Computed values

## SnTiBa2O6 (Fm-3m, No. 225), at 1.5 GPa
DFT (PBEsol) results
volume: 13.1 Å^3/atom

## AgNb2 (I4/mcm, No. 140)
HSE06 hybrid DFT results
remark: doubtful: the average over energy may be far from the value at the Fermi level itself, and can even change the other way
DOS near EF (about ±0.2 eV): 0.888 states/eV per atom

## Al4InP3As2 (R3m, No. 160), at 3 GPa
DFT-LDA results
volume: 21.1 Å^3/atom

## niobium nitride (R3m, No. 160)
r2SCAN+SOC results
calculated E_gap: 0.00 eV
experiment: NbN (Fm-3m): band gap 0 eV (a metal, no gap)